Computed values

Crystal; Space group; System; Functional; Remark; Result; expt.
CeSH; P6_3/mmc; -; GGA-PBEsol; -; "density 6.042 g/cm³; mean distance to the nearest neighbour 2.457 Å; lattice constant a 3.881 Å; lattice constant c 7.298 Å; mean distance from the S site to its 12 nearest neighbours 2.889 Å"; -
beta-NiMn; -; +1.5% uniaxial strain along [001]; PBEsol+DMFT; -; "largest lasting moment of a d shell in the paramagnet 3.638 μB; largest instantaneous moment of a d shell 3.769 μB"; -
Au4Sn3; I4/mmm; -; PET-OMat-S (machine-learned potential); without LO-TO splitting; highest zone-center phonon 110 cm-1; -
ordered Mg0.25Zn0.75Se0.75Te0.25; Amm2; -1.5% biaxial strain in the (001) plane; GAM; -; "energy relative to the unstrained cell 2.543 meV/atom; mean in-plane stress, positive in tension -0.944 GPa"; -
Hf2PtSe3STe2; Cm; -; HSE06+D3(BJ); -; calculated band gap 0.69 eV; -
Ca2Nb2O7; C2/m; -; GGA-PBEsol; -; elastic Debye temperature 383.4 K; -
CsRbSn2O3; R-3m; -2.4% biaxial strain in the (10-10) plane, other dimensions held; GGA-PBEsol; without LO-TO splitting; highest zone-center phonon 690 cm-1; -
Cd5HgSe3Te3; P3m1; -; r²SCAN; -; "density 5.966 g/cm³; mean distance to the nearest neighbour 2.709 Å; lattice constant a 4.490 Å; lattice constant c 22.04 Å; mean distance from the Hg site to its 4 nearest neighbours 2.772 Å"; -
LaFeF6; Fm-3m; +1.6% biaxial strain in the (110) plane; CAM-B3LYP; -; lowest optical phonon at the zone centre (negative if imaginary) 30.16 cm⁻¹; -
NaCuSe; Cmcm; at 2 GPa; r2SCAN+D3(BJ)-ATM; -; "lowest optical phonon at the zone centre (negative if imaginary) 52.92 cm⁻¹; mean electronic relative permittivity 6.145; long-wavelength refractive index (mean over directions) 2.479"; -
KPbTlBr6; P312; -; r2SCAN+rVV10; -; formation energy -1.23 eV/atom; -
B2 MnPd; -; +2.4% biaxial strain in the (001) plane; TM; not the ground state; volume 14.7 Å³/atom; unstrained MnPd (Pm-3m): volume = 15.63 Å³/atom (diffraction)
V2Sn; I4/mmm; -2% biaxial strain in the (100) plane; GGA-PBEsol; without LO-TO splitting; highest zone-center phonon 277 cm-1; -
Hf3TaCN3; Pmm2; -; GGA-PBEsol; -; resistivity at 300 K 21.5 μΩ cm; -
NiPtH6; R-3; -; DFT-LDA; -; calculated band gap 0.00 eV; -
Li2BeZnSb2; P-4m2; -; r²SCAN; -; hole mass (harmonic mean over directions) 0.172 m_e; -